Computed values

Task: estimate the Boltzmann equation in r2SCAN+U result for Cu2NiTeO6 (Ibca, no. 73) (temperature: 300).
Answer: mean relative phonon linewidth at 300 K (BTE, r2SCAN+U) 6.04 % and coherence fraction κ_C/κ_L at 300 K (r2SCAN+U, BTE) 39.94 %

Task: estimate the r2SCAN+rVV10 result for Sc5Si2Te (I4/mcm, no. 140).
Answer: density ρ 4.14 g cm⁻³, decomposition energy ΔE_d (compound minus competing phases) 43 meV/atom, cohesion energy 5.01 eV atom⁻¹ and total DOS at the Fermi energy 0.73 per eV per atom

Task: estimate the r2SCAN+rVV10 result for La4Te7 (P-4b2).
Answer: shear modulus 28 GPa and elastic modulus 72 GPa

Q: What does r2SCAN+D4 give for La4Rh2Br3 (lanthanum rhodium bromide) (R-3m, no. 166) (temperature: 300)?
A: The fractional four-phonon contribution to the inverse lifetime of heat-carrying phonons at 300 K from Boltzmann transport theory at the r2SCAN level is 10.6 % and the mean free path above which phonons carry half of the heat at 300 K (Boltzmann transport, r²SCAN) is 9.8 nm.

Q: What does G₀W₀@r2SCAN give for ScGaN2 (scandium gallium nitride) (Pmc21, no. 26)?
A: The calculated smallest vertical QP gap minus fundamental QP gap (G₀W₀ without e–h interaction) is 0.03 eV.

Task: estimate the the Bethe-Salpeter equation for an X-ray absorption spectrum (on r2SCAN's bands) result for Ge(NH2)2F2 (C2/m, no. 12).
Answer: Bethe–Salpeter N 1s photoabsorption cross section at the lowest-energy peak 2.96 Mb

Task: estimate the HSE06 result for LaBiO3 (lanthanum bismuth oxide) (R3c, no. 161) (temperature: 300).
Answer: lattice thermal conductivity along the most conductive direction at 300 K from the Boltzmann transport equation with HSE06 3.02 W/mK, mean lattice contribution to the thermal conductivity at 300 K with all elements monoisotopic (Boltzmann equation, HSE06) 2.79 W/mK, four-phonon scattering fraction for heat-carrying phonons at 300 K (BTE, HSE06) 7.7 %, cutoff MFP giving half of the total lattice thermal conductivity at 300 K by the BTE with the HSE06 hybrid functional 22.9 nm, lattice thermal conductivity κ_a at 300 K (Boltzmann transport, HSE06 hybrid functional) 3.02 W/mK and HSE06-BTE κ_l ∥ b at 300 K 3.02 W/mK

Task: estimate the r²SCAN result for CdBeSe2 (Pna21).
Answer: volume per atom 22.2 Å^3/atom

Q: What does HSE06 give for NdHfSbO6 (P312, no. 149)?
A: The volume per atom is 14.0 Å^3/atom.

Q: What does r2SCAN+rVV10 give for Zr3SiO8 (I-42m, no. 121)?
A: The compression modulus is 233 GPa.

When TaC (Fm-3m) is measured, the plasma energy is 7.9 eV (fit to optical phase data).
Task: estimate the r2SCAN, from the optical spectrum result for rocksalt TaC (Fm-3m, no. 225) (wavelength: 633, thickness: 10).
Answer: ω_p,intra 8.44 eV

Task: estimate the r²SCAN result for Y2InGe2 (yttrium indium germanide) (P4/mbm, no. 127).
Answer: compression modulus 74 GPa

Task: estimate the r²SCAN result for intermetallic FeCo4Ni4(211) surface (I4/mmm, no. 139).
Answer: work function 4.47 eV

Q: What does PBEsol give for intermetallic Sc4Zn (C2/m, no. 12)?
A: The density ρ is 3.78 g cm⁻³, the decomposition energy ΔE_d (compound minus competing phases) is 42 meV/atom and the total DOS at the Fermi energy is 1.45 per eV per atom.

Q: What does at 0 K, r2SCAN give for wurtzite GaN?
A: The largest linear electro-optic coefficient at constant strain is 0.56 pm/V, the largest clamped electro-optic figure of merit n³r/ε with ε along the field is 0.69 pm/V and the clamped Pockels figure of merit n³r maximised over direction is 7.3 pm/V.

Task: estimate the r²SCAN result for Ca2GeO4(11-20) surface (P-3m1, no. 164) (remark: may be polar).
Answer: surface energy 1.58 J m-2

Q: What does r²SCAN give for the (115) facet of Sr5Rh14B10 (strontium rhodium boride) (Fmmm, no. 69)?
A: The surface energy is 1.61 J m-2.

Task: estimate the r²SCAN result for MgZn2S3 (magnesium zinc sulfide) (Cmc21, no. 36).
Answer: net magnetic moment μ 0.00 μ_B/atom

Task: estimate the r²SCAN result for intermetallic Fe2CrAl (F-43m, no. 216).
Answer: compression modulus 128 GPa

Q: What does HSE06 give for Mg3NiO4 (Pm-3m)?
A: The calculated VBM–CBM gap is 5.09 eV.

Q: What does Boltzmann equation in r2SCAN+rVV10 give for Li2ZnSnSe4 (Pc)?
A: The relative coherence contribution to the lattice thermal conductivity at 300 K (BTE, r2SCAN) is 2.10 %, the lattice thermal conductivity anisotropy ratio κ_max/κ_min at 300 K (BTE, r2SCAN) is 1.24, the lowest principal lattice thermal conductivity at 300 K from the phonon Boltzmann equation with r2SCAN force constants is 4.29 W/mK, the ⟨Γ/ω⟩ (phonon BTE, r2SCAN, 300 K) is 1.30 % and the average lattice thermal conductivity at 300 K (r2SCAN+rVV10) is 4.73 W/mK.

Task: estimate the r²SCAN result for scheelite NaReO4(213) surface.
Answer: surface energy 0.24 J m-2

Q: What does r²SCAN give for ZrTa5C6 (zirconium tantalum carbide) (C2/m, no. 12)?
A: The density ρ is 12.99 g cm⁻³, the decomposition energy ΔE_d (compound minus competing phases) is 1 meV/atom, the cohesion energy is 8.32 eV atom⁻¹ and the total DOS at the Fermi energy is 0.30 per eV per atom.

Q: What does derived from AMSET without the carriers' screening of phonons (r2SCAN's bands fitted to HSE06's, with spin-orbit coupling), and from the phonons' Boltzmann equation (r2SCAN+rVV10) give for Cu2ZnSiTe4 (I-4, no. 82)?
A: The peak n-type ZT at 300 K with the calculated lattice thermal conductivity is 0.0474.